Computed values

We ran PBEsol on Ir substituting for Cu in CuAlTe2 [I-42d] (1 in 8) and found that its calculated maximum bandgap in the neighbourhood of the Fermi energy is 0.527 eV and its calculated energy gap between occupied and unoccupied states is 0.000 eV. Experimentally, undoped CuAlTe2 (I-42d) has a band gap of 2.06 eV. We ran HSE06 on a tin-for-silicon substitution in ZnIn6SiN8 [P-42m] (1 out of 4) and found that its calculated maximum bandgap in the neighbourhood of the Fermi energy is 0.817 eV and its calculated energy gap between occupied and unoccupied states is 0.817 eV. When a neutral Se-on-Te antisite (site 1 of 2) in Cd6SSe3Te2 [Pm] (24-atom cell) is calculated with DD-r2SCANH, the calculated maximum bandgap in the neighbourhood of the Fermi energy is 1.346 eV and the calculated energy gap between occupied and unoccupied states is 1.346 eV. When a fluorine-for-oxygen substitution (4-fold site) in Ba2CaMoO6 [C2/m] (1 out of 18) is calculated with r²SCAN, the calculated maximum bandgap in the neighbourhood of the Fermi energy is 2.699 eV and the calculated energy gap between occupied and unoccupied states is 0.000 eV. We ran HSE06 on a neutral fluorine vacancy defect (7-fold site) in ordered Ba0.8Ca0.2F2 [I4/m] (30 atoms/cell) and found that its calculated maximum bandgap in the neighbourhood of the Fermi energy is 6.648 eV, its calculated energy gap between occupied and unoccupied states is 1.019 eV, its cell spin magnetic moment is 1 μ_B and its maximum local spin moment is 0.039 μ_B. We ran HSEsol on cubic double perovskite Ba2ZnWO6 and found that its calculated maximum bandgap in the neighbourhood of the Fermi energy is 4.242 eV and its calculated energy gap between occupied and unoccupied states is 4.242 eV. We ran HSEsol on Cs5CuSb2 [R-3m] and found that its calculated maximum bandgap in the neighbourhood of the Fermi energy is 1.330 eV and its calculated energy gap between occupied and unoccupied states is 1.330 eV. We ran HSEsol on a neutral Zr-on-Hf antisite (site 2 of 2) in Hf2ZrTiO8 [Pm] (24-atom cell) and found that its calculated maximum bandgap in the neighbourhood of the Fermi energy is 3.799 eV and its calculated energy gap between occupied and unoccupied states is 3.799 eV. We ran vdW-DF2 on Ca2AgBiSe4 [P2/m] and found that its calculated maximum bandgap in the neighbourhood of the Fermi energy is 0.770 eV and its calculated energy gap between occupied and unoccupied states is 0.770 eV. We ran HSE06 on a neutral Be vacancy in BeH2 [I-42d] (48-atom cell) and found that its calculated maximum bandgap in the neighbourhood of the Fermi energy is 5.170 eV and its calculated energy gap between occupied and unoccupied states is 5.170 eV. When a neutral rubidium vacancy defect (site 1 of 2) in Rb2ThSnS4 [P2/m] (32 atoms/cell) is calculated with AK13, the calculated maximum bandgap in the neighbourhood of the Fermi energy is 2.220 eV and the calculated energy gap between occupied and unoccupied states is 0.000 eV. We ran r²SCAN on Zn4NiP7 [P1] (middle dopant–dopant configuration) and found that its calculated maximum bandgap in the neighbourhood of the Fermi energy is 0.307 eV and its calculated energy gap between occupied and unoccupied states is 0.307 eV.